Q: What does r2SCAN give for monoclinic MgPt₅Pd₂ (C2/m, no. 12)?
A: The density of states within about 0.4 eV of the Fermi energy is 0.919 states/eV per atom.

Task: estimate the MACE-MPA-0 (machine-learned potential) result for trigonal Cu₉CoSb₂ (P3̄m1, no. 164).
Answer: transverse elastic wave velocity in the polycrystal 1.691 km s⁻¹ and elastic Debye temperature θ_D 237.1 K

Task: estimate the r2SCAN result for substitutional antimony on the tellurium site (Sb(Te)) (site 3 of 7) in monoclinic ordered Cd₀.₈₇₅Zn₀.₁₂₅Se₀.₁₂₅Te₀.₈₇₅ (Cm, no. 8) (site fraction 1/21) (remark: doubtful: the moment doesn't fit the electron count, so bands are partly filled on this k-mesh).
Answer: cell spin magnetic moment 0.556 μB and largest local spin magnetic moment μ_spin 0.125 μB

Q: What does LDA give for monoclinic NbSe₂I₂ (C2/m, no. 12) (remark: doubtful: it includes the strain energy of another functional's geometry)?
A: The ΔE_f is -0.8 eV/atom.

Q: What does HSEsol give for MgWO4 (C2/c)?
A: The theoretical E_g is 5.5 eV.
As measured, MgWO4 (wolframite, monoclinic, P2/c) has a band gap of 4.06 eV.

Q: What does MS-PBEl give for Au5Cu3 (Cmmm)?
A: The density of states within about 0.4 eV of the Fermi energy is 0.301 states/eV per atom.

Task: estimate the r2SCAN+D3(BJ)-ATM result for zinc-blende InN.
Answer: theoretical energy of the lowest unoccupied state relative to the highest occupied state 0.000 eV

Task: estimate the PBEsol+DMFT result for a neutral cobalt vacancy (V(Co)) (16-fold site) in cubic HfCo₅ (F4̄3m, no. 216) (supercell of 24 atoms).
Answer: largest paramagnetic-state d-shell local moment at long times 1.503 μB and largest instantaneous d-shell moment m_inst 1.824 μB

Q: What does vdW-DF2 give for neutral antisite bismuth on the palladium sublattice (Bi(Pd)) (site 1 of 3) in tetragonal Pd₈In₂Bi (P4/mmm, no. 123) (relative to the pure elements, supercell of 33 atoms) (remark: doubtful: it includes the strain energy of another functional's geometry)?
A: The E_f is 2.5 eV.

Task: estimate the mBEEF result for a neutral germanium vacancy (V(Ge)) in trigonal Sr₃NiAl₃Ge₂ (P31m, no. 157) (supercell of 27 atoms).
Answer: density of states within about 0.4 eV of the Fermi energy 0.398 states/eV per atom

Q: What does GAM give for a sheet of Hf2ZrSn2S10 (Cm) (2 layers)?
A: The theoretical E_g is 1.0 eV.

Q: What does PBEsol give for hexagonal Sc₈Se (P6̄2m, no. 189)?
A: The density of states within about 0.4 eV of the Fermi energy is 1.198 states/eV per atom.

Q: What does r2SCAN give for the (010) surface of monoclinic HgSnS (P2₁/m, no. 11) (d_slab = 9.9 Å)?
A: The ionization energy is 4.2 eV.

Task: estimate the HSE06 result for the (311) surface of L12 Ni₃Ge (d_slab = 6.4 Å).
Answer: density of states within about 0.2 eV of the Fermi energy 0.474 states/eV per atom

Task: estimate the r2SCAN result for substitutional zinc on the magnesium site (Zn(Mg)) in tetragonal MgGa₂ (I4/mmm, no. 139) (site fraction 1/9).
Answer: substitution energy 0.4 eV

Task: estimate the vdW-DF result for orthorhombic Cs₂MgSi (Cmcm, no. 63).
Answer: theoretical E_g 0.2 eV

Q: What does HSE06 give for substitutional sulfur on the oxygen site (S(O)) (next to 2 Te) in orthorhombic CaTeO₄ (Pbcn, no. 60) (site fraction 1/32)?
A: The unit cell dimension a is 5.278 Å, the b-axis lattice constant is 12.79 Å, the c-axis lattice parameter is 5.027 Å, the average distance from the dopant site to its 2 nearest neighbors is 2.378 Å and the relative change in mean atomic volume is 1.970 %.

Q: What does r2SCAN+D3(BJ) give for rhombohedral NiSe (R3̄m, no. 166)?
A: The density of states within about 0.2 eV of the Fermi energy is 0.724 states/eV per atom and the average v_F is 4.252 10⁵ m/s.

Q: What does HISS give for tetragonal CaAu₄Al₈Si (P4mm, no. 99)?
A: The density of states within about 0.4 eV of the Fermi energy is 0.214 states/eV per atom.

Q: What does MS1 give for rhombohedral HfZrCS (R3m, no. 160)?
A: The density of states within about 0.4 eV of the Fermi energy is 0.165 states/eV per atom.

Q: What does r2SCAN give for substitutional germanium on the arsenic site (Ge(As)) (site 1 of 5) in tetragonal ordered In₀.₂₅Al₀.₇₅As (P4̄m2, no. 115) (6.25% Ge substitution)?
A: The unit cell dimension a is 4.062 Å, the c-axis lattice parameter is 23.47 Å, the average distance from the dopant site to its 4 nearest neighbors is 2.605 Å and the relative change in mean atomic volume is 0.073 %.

Q: What does BEEF-vdW give for tetragonal ScCoFeGe₂ (I4̄m2, no. 119)?
A: The density of states within about 0.4 eV of the Fermi energy is 0.742 states/eV per atom.

Task: estimate the r2SCAN result for the (112̄0) surface of rhombohedral Ga₄BP₄Sb (R3m, no. 160) (d_slab = 3.8 Å).
Answer: ionization energy 5.5 eV

Task: estimate the PBEsol result for a neutral titanium vacancy (V(Ti)) (6-fold site) in tetragonal Ba₂Ti₅O₉ (P4/mmm, no. 123) (supercell of 32 atoms).
Answer: density of states within about 0.4 eV of the Fermi energy 0.331 states/eV per atom

Task: estimate the HSE12s result for the (100) surface of tetragonal Ni₂ZrGe₂ (I4/mmm, no. 139) (d_slab = 7.6 Å) (remark: doubtful: it includes the strain energy of another functional's geometry).
Answer: γ_surf 2.1 J m-2

Task: estimate the PBEsol result for substitutional selenium on the oxygen site (Se(O)) in rhombohedral Ca₄NiO₆ (R3̄c, no. 167) (site fraction 1/24) (remark: doubtful: this method may have relaxed the cell to another structure than the given one).
Answer: largest local spin magnetic moment μ_spin 0.588 μB

Q: What does r2SCAN give for NiAs-type SnCu (P6₃/mmc, no. 194)?
A: The density of states within about 0.4 eV of the Fermi energy is 0.308 states/eV per atom.

Task: estimate the r2SCAN result for monoclinic Sc₃Pt₂Zn₉ (C2/m, no. 12).
Answer: density of states within about 0.4 eV of the Fermi energy 0.448 states/eV per atom

Task: estimate the HSE06 result for neutral antisite silver on the indium sublattice (Ag(In)) (site 1 of 2) in orthorhombic Au₁₂AgIn₃ (Amm2, no. 38) (relative to the pure elements, supercell of 32 atoms) (remark: doubtful: it includes the strain energy of another functional's geometry).
Answer: E_f 0.5 eV

Q: What does EAM (force field) give for trigonal TaWCo₄ (P3̄m1, no. 164)?
A: The elastic stiffness constant C44 is 55.49 GPa, the Poisson's ratio (Voigt–Reuss–Hill average) is 0.350, the longitudinal wave velocity of the polycrystalline aggregate is 4.822 km s⁻¹, the transverse elastic wave velocity in the polycrystal is 2.317 km s⁻¹ and the elastic Debye temperature θ_D is 330.6 K.

Q: What does PBEsol give for the (001) surface of orthorhombic Hf₃TiIn (Cmcm, no. 63) (d_slab = 8.7 Å)?
A: The electron work function is 4.0 eV.

Task: estimate the r2SCAN result for neutral antisite platinum on the calcium sublattice (Pt(Ca)) in monoclinic SrCa₂Pt₈Pd (C2/m, no. 12) (supercell of 36 atoms).
Answer: density of states within about 0.4 eV of the Fermi energy 0.612 states/eV per atom